Calculated properties

N substituting for O (next to 2 Ge and 1 Si) in GeSiO4 (Cmmm) (under -1% of biaxial strain in the (001) plane ({001} on the underlying tetragonal axes), 3.12% N) was studied in PBEsol (remark: doubtful), where its largest spin moment on one atom equals 0.519 μB. A (001) slab of RbBr (~10 Å thick) was studied in vdW-DF-C09, where its ionization energy equals 5.53 eV. The (11-20) surface of HfMoN2 (P-6m2) (5.5 Å film) was studied in PBE, where its mean distance to the nearest neighbour equals 2.106 Å, its distance between the film's outermost nuclei equals 4.402 Å and its shortest distance between two atoms equals 2.019 Å. The (11-20) surface of ordered Cd0.5Hg0.5S0.5Se0.5 (R3m, no. 160) (8.6 Å thick) was studied in HSE06, where its electron affinity equals 4.41 eV. Within LDA, the (11-20) surface of Cd3Zn2S3Se2 (R3m) (8.1 Å film) is found to have an electron affinity of 4.28 eV. Within MACE-MPA-0 (machine-learned potential), ordered Ta0.5Nb0.5As0.5P0.5 (P3m1, no. 156) is found to have a lowest optical phonon at the zone centre (negative if imaginary) of 117.3 cm⁻¹. Within PET-OMat-S (machine-learned potential), the (11-20) surface of ferroelectric LiTaO3 (R3c) (7.7 Å film) is found to have a surface energy of 1.26 J/m2. Neutral interstitial hydrogen (H_i) in YScInN3 (P3m1, no. 156) (24-site supercell) was studied in PBE, where its largest shift of a host atom equals 0.123 Å. Pd3PtGe2Si2 (Pm, no. 6) was studied in PBE, where its volume equals 15.9 Å³/atom. The (001) surface of TaAs2 (C2/m, no. 12) (13.5 Å thick) was studied in optB88-vdW (remark: doubtful: it includes the strain energy of another functional's geometry), where its surface energy equals 1.91 J/m2. The (100) surface of InGa2PAs2 (Imm2) (6.1 Å film) was studied in PBEsol, where its mean distance to the nearest neighbour equals 2.441 Å, its distance between the film's outermost nuclei equals 4.709 Å and its shortest distance between two atoms equals 2.354 Å. Within MACE-MPA-0 (machine-learned potential), ordered PtGe0.5Si0.5 (Pmc21, no. 26) is found to have an energy of formation of -0.57 eV/atom. MnP-type PtSi was studied in PET-OMAD-S (machine-learned potential), where its volume equals 14.9 Å³/atom. When PtSi (Pnma) is measured, the volume is 14.79 Å³/atom (diffraction). A (100) slab of K5Ba2Sb3 (roughly 9 angstroms thick, using the ordered phase's crystallographic axes) was studied in PBEsol, where its theoretical band gap equals 0.00 eV. A sheet of Sn3S2Se4 (Cm) (1 layer) was studied in LDA, where its energy of formation equals -0.32 eV/atom. ordered TaAs0.5P0.5 (Imm2, no. 44) was studied in LDA, where its bulk modulus equals 213 GPa. The (110) surface of CoNiB (Fmmm, no. 69) (3.6 Å thick) was studied in PBEsol, where its net moment equals 0.43 μB/atom. Within r2SCAN+rVV10, a magnesium substitutional on titanium (Mg_Ti) in Ti2TaAlC2 (P63/mmc, no. 194) (25% Mg doping) is found to have a density of states within about 0.4 eV of the Fermi level of 0.406 states/eV per atom. Cr2O5 (Pmmn, no. 59) was studied in rev-vdW-DF2 (remark: doubtful), where its lattice constant a equals 3.551 Å, its lattice constant b equals 11.05 Å, its lattice constant c equals 4.558 Å, its density equals 3.417 g/cm³, its mean distance to the nearest neighbour equals 1.683 Å and its mean spacing of the layers equals 4.558 Å. Within PBE, a neutral germanium-site vacancy (V_Ge) in alpha-GeTe (32-atom simulation cell, Te-rich chemical potentials) (remark: doubtful: it includes the strain energy of another functional's geometry) is found to have a defect formation energy of 0.65 eV. Within PBE, the (100) surface of NaPd3 (I4/mmm) (5.9 Å film) is found to have a density of states within about 0.2 eV of the Fermi level of 0.860 states/eV per atom. A tin substitutional on platinum (Sn_Pt) (site 3 of 4) in Pt2PbO4 (P-1, no. 2) (1 in every 8 substituted) was studied in PBEsol, where its density of states within about 0.4 eV of the Fermi level equals 0.218 states/eV per atom. A phosphorus substitutional on silicon (P_Si) (site 3 of 3) in ordered Ge0.625Si0.375 (P3m1, no. 156) (1 in every 12 substituted) was studied in PBE (remark: doubtful), where its net spin moment of the cell equals 0.178 μB and its largest spin moment on one atom equals 0.013 μB. Within LDA, a two-dimensional crystal of PbBr2 (P3m1, no. 156) (number of layers: 2) is found to have an ionization energy of 7.24 eV.